Cs2AgF4 (#64)
functional: SCAN
mean atomic volume: 21.0 Å³/atom
lab value: Cs2AgF4 (I4/mmm): volume = 21.27 Å³/atom (diffraction)

ZnWO4 (P2/c), on the r2SCAN structure
functional: r²SCAN with independent particles and HSE06's gap, where absorption reaches 1 per μm
theoretical optical bandgap (Eg^opt): 4.55 eV